## AlCuAg2 [#123]
EAM (force field) results
volume: 15.8 Å³/atom

## CdMg2As2 [#115]
PET-OMat-S (machine-learned potential) results
volume: 22.1 Å³/atom

## AlInAs2 [#160]
PBE results
volume: 26.4 Å³/atom

## NbMoS4 [P-6m2]
PBE+D3(BJ) results
volume: 17.9 Å³/atom

## ZnAuY [#107]
PET-OMAD-S (machine-learned potential) results
volume: 19.7 Å³/atom

## CuZnMg2O4 [#187], superlattice, 2/2 stacking
PBEsol results
volume: 11.0 Å³/atom

## MoWSe2S2 [#187], superlattice, 4/4 stacking
PET-OMat-S+D3(BJ) (machine-learned potential) results
volume: 18.7 Å³/atom

## Hf2GeSiS2 [#115]
PET-OMat-S (machine-learned potential) results
volume: 17.1 Å³/atom

## PbSnGe2P2As2 [#8], superlattice, 2/2 stacking
revPBE+D3(BJ) results
volume: 20.9 Å³/atom

## AlGaP2 [#26]
LDA results
volume: 19.9 Å³/atom

## TaNbSe2Te2 [P3m1]
rev-vdW-DF2 results
volume: 24.6 Å³/atom

## Sn4CuAgNiCo [#10], superlattice, 1/1 stacking
PBEsol results
volume: 18.3 Å³/atom

## antifluorite Mg2Ge [#225]
r2SCAN results
volume: 21.4 Å³/atom

## Hg4TeSSe2 [#156], superlattice, 2/2 stacking
PBEsol results
volume: 29.5 Å³/atom

## InAlGa2P4 [#17], superlattice, 2/2 stacking
PET-OMAD-S (machine-learned potential) results
volume: 21.4 Å³/atom

## NaAgSe [P4/nmm], 1 + 1 superlattice
PBEsol+D3(BJ) results
volume: 21.5 Å³/atom

## SnSi2GeO8 [#115], superlattice, 1/1 stacking
PBEsol results
volume: 20.6 Å³/atom

## TiSiC2 [P63mc]
PBEsol results
volume: 11.6 Å³/atom

## W2SSe3 [#156]
PBE+D3(BJ) results
volume: 19.2 Å³/atom

## A15 IrNb3
PBE results
volume: 17.2 Å³/atom
expt.: volume = 16.92 Å³/atom (diffraction)

## Cd2Hf [#227]
PET-OMat-S (machine-learned potential) results
volume: 21.3 Å³/atom

## rhombohedral GeTe
PBEsol results
volume: 26.2 Å³/atom
expt.: GeTe (Fm-3m): volume = 27.27 Å³/atom (diffraction)

## epsilon-TaN [#189]
LAK results
volume: 11.7 Å³/atom
expt.: volume = 11.34 Å³/atom (diffraction)

## CdCaAsH [#123], superlattice, 2/2 stacking
MACE-MPA-0 (machine-learned potential) results
volume: 20.1 Å³/atom

## In3GaTe2S2 [P3m1]
r2SCAN+D3(BJ) results
volume: 29.7 Å³/atom

## Ge2SeS [#26]
rev-vdW-DF2 results
volume: 22.3 Å³/atom

## Sr4TeSe3 [#221]
PET-OMat-S (machine-learned potential) results
volume: 33.1 Å³/atom

## Pb3SnSe4 [#160]
PET-OMAD-S (machine-learned potential) results
volume: 28.1 Å³/atom

## SnZrSe2S2 [#10], superlattice, 2/2 stacking
PBE+D3(BJ) results
volume: 23.8 Å³/atom

## AlBP2 [#156]
PBEsol results
volume: 15.8 Å³/atom

## Al2SbAs [#115], superlattice, 1/1 stacking
PBE+D3(BJ) results
volume: 25.8 Å³/atom

## GaAlIn2N4 [#6], superlattice, 2/2 stacking
PBEsol results
volume: 13.1 Å³/atom